DFT results

r²SCAN+rVV10 run on SiGe3O8 in P3 (remark: doubtful: it includes the strain energy of another functional's geometry) finished: energy of mixing ΔE_mix (reference states: SiO2 and GeO2, both in space group P6322) = 7.207 meV atom⁻¹
BLYP run on indium(I) iodide (InI) in Cmcm, (001) facet, 11.7 Å thick finished: calculated band gap Eg = 1.59 eV
GGA-PBEsol run on Zn2SnSiO6 in R3 finished: V/N = 10.2 Å³/atom
vdW-DF run on V3MoO6 in R3 (remark: doubtful: it includes the strain energy of another functional's geometry) finished: E_f = -2.33 eV per atom
GGA-PBEsol run on NASICON-type CaTi4P6O24, V_Ti⁰ (site 1 of 2), supercell size: 35 atoms finished: average displacement of first-nearest-neighbor atoms away from the defect site = 0.162 Å, largest host-atom relaxation distance = 0.515 Å
MACE-MPA-0 (machine-learned potential) run on HfPtSi2 in Pmn21 finished: V/N = 15.5 Å³/atom
PW91 run on Hf2ZrTiO8 in I-4 (remark: doubtful: it includes the strain energy of another functional's geometry) finished: E_f = -3.38 eV per atom
DFT-LDA run on SiGe in Ama2, V_Si⁰ (next to 1 Ge and 3 Si), Ge-rich environment, 32 atoms per supercell (remark: doubtful: a label or description may not fit the structure that was computed) finished: formation energy E_f = 2.47 eV
PW91 run on fluorite CdF2 in Fm-3m, (111) surface, 15.8 Å film finished: calculated minimum direct energy gap = 3.325 eV; vs experiment: bulk CdF2 (Fm-3m): smallest direct gap = 8.4 eV
GGA-PBE run on MoRu3 in P63/mmc, (0001) surface, 4.3 Å film (remark: doubtful: it includes the strain energy of another functional's geometry) finished: surface energy γ = 2.36 J/m^2
GGA-PBE run on D019 Ti3In in P63/mmc finished: V/N = 18.2 Å³/atom
GGA-PBE run on CuZn3 in P63/mmc, (0001) surface, 4.3 Å film finished: ⟨dNN⟩ = 2.701 Å, slab thickness d between the centres of the outermost atoms = 2.369 Å, minimum interatomic distance = 2.701 Å
WC run on AlGa3P4 in P-42m, C_P, 1-in-16 doping, with +2.4% equibiaxial strain parallel to (001) (remark: doubtful: it includes the strain energy of another functional's geometry) finished: substitution energy = 2.86 eV
r2SCAN meta-GGA run on TaMoSe4, 2D sheet finished: unit cell dimension a = 3.407 Å, lattice constant b = 5.911 Å, ⟨dNN⟩ = 2.558 Å, thickness excluding van der Waals radii = 3.330 Å, average distance between Se and its 3 nearest neighbours = 2.567 Å
PET-OMat-S (machine-learned potential) run on PtNiCu2 in Cm, (010) surface, 4.0 Å film finished: surface energy γ = 1.91 J/m^2
SCAN run on MgMnS2 in Cm (remark: not the ground state) finished: total magnetic moment per atom = 1.25 Bohr magnetons per atom
GGA-PBE run on HfSnO4 in Cmmm finished: unit cell dimension a = 6.839 Å, lattice constant b = 6.893 Å, unit-cell edge length c = 3.223 Å, mass density = 7.895 g/cm3, ⟨dNN⟩ = 2.091 Å, minimum interatomic distance = 2.087 Å
GGA-PBEsol run on GdPt3, (111) thin film, ≈9 Å thick, Gd → Zr substitution at the outermost Gd sites finished: density of states N(E) averaged over approximately EF ± 0.2 eV = 0.928 states/eV per atom, spin polarization near the Fermi level = -1.63 %, maximum spin magnetic moment on a single atom = 6.899 μB
rev-vdW-DF2 run on Nb3MoS3Se2Te3 in Pm finished: V/N = 23.0 Å³/atom
optB88-vdW run on IrCoGeSi (100) in P21, 4.6 Å thick finished: work function φ = 4.68 eV
GGA-PBE run on PbSnSeS2, sheet (remark: doubtful) finished: work function φ = 6.34 eV
GGA-PBEsol run on RhCo (11-20) in P-6m2, 5.2 Å thick finished: total magnetic moment per atom = 1.41 Bohr magnetons per atom
GGA-PBEsol run on K4Sn5Si7P12 in Pm finished: harmonic mean of the directional hole effective masses = 3.144 mₑ
PET-MAD-S 1.6 (machine-learned potential) run on B1 magnesium selenide (001), 5.4 Å thick finished: surface energy γ = 0.37 J/m^2